First-principles data

Task: estimate the LAK result for ScAlO3 perovskite.
Answer: calculated bandgap energy 5.28 eV

Q: What does rVV10 give for orthorhombic SiP?
A: The calculated bandgap energy is 1.16 eV.
In the lab, it shows a band gap of 1.71 eV.

Task: estimate the PBE0 result for half-Heusler ZrCoSb.
Answer: calculated bandgap energy 2.27 eV

Task: estimate the r²SCAN with spin-orbit coupling result for CsPbI2Br in Pnma (at the r2SCAN+rVV10 geometry).
Answer: calculated bandgap energy 1.09 eV

Q: What does CAM-B3LYP give for CsBa2SnS4Cl in P21/c (at the r2SCAN+rVV10 geometry)?
A: The calculated bandgap energy is 6.56 eV.
Measurements on CsBa2SnS4Cl (α, monoclinic) find a band gap of 2.6 eV.

Q: What does LDA give for CsOH in Cmc21?
A: The calculated bandgap energy is 3.69 eV.

Task: estimate the r2SCAN result for alpha-Zn3P2 in P42/nmc.
Answer: calculated bandgap energy 0.67 eV
As measured, it has a band gap of 1.5 eV (300 K, direct).

Q: What does G0W0 from HSE06 give for the thallium cadmium tin selenide Tl2CdSnSe4 in I-42m (at the r2SCAN+rVV10 geometry)?
A: The calculated bandgap energy is 1.65 eV.
In experiments on Tl2CdSnSe4 (I-42m), the band gap is 1.39 eV (optical).